{"formula": "trigonal Sn2S3Se", "sg": "P3m1, #156", "case": "(0001) in-plane biaxial strain of +1.5%", "xc": "PBE+D3(BJ)", "unit-cell edge length a [Å]": 3.768, "unit-cell parameter c [Å]": 23.17, "crystal density [g cm⁻³]": 4.809, "avg. NN distance rNN [Å]": 2.630, "smallest first-neighbour distance of selenium [Å]": 2.706, "longest Se bond length in the first coordination shell [Å]": 2.709}
{"formula": "hexagonal Mn2IrCoGe2", "sg": "P-6m2, #187", "case": "(0001) in-plane biaxial strain of +2%", "xc": "DFT (PBEsol)", "unit-cell edge length a [Å]": 4.231, "unit-cell parameter c [Å]": 5.119, "crystal density [g cm⁻³]": 10.59, "avg. NN distance rNN [Å]": 2.458, "smallest first-neighbour distance of manganese [Å]": 2.487, "longest Mn bond length in the first coordination shell [Å]": 2.775}
{"formula": "LiPd2Sn", "sg": "Fm-3m", "experiment": "a = 6.264 Å (Heusler L21, 300 K, powder XRD)", "xc": "DFT (PBEsol)", "unit-cell edge length a [Å]": 6.253, "crystal density [g cm⁻³]": 9.197, "avg. NN distance rNN [Å]": 2.708}
{"formula": "orthorhombic HfTiB2", "sg": "Pmc2_1, #26", "xc": "DFT (PBEsol)", "unit-cell edge length a [Å]": 3.120, "cell length b [Å]": 4.732, "unit-cell parameter c [Å]": 6.277, "crystal density [g cm⁻³]": 8.886, "avg. NN distance rNN [Å]": 2.116}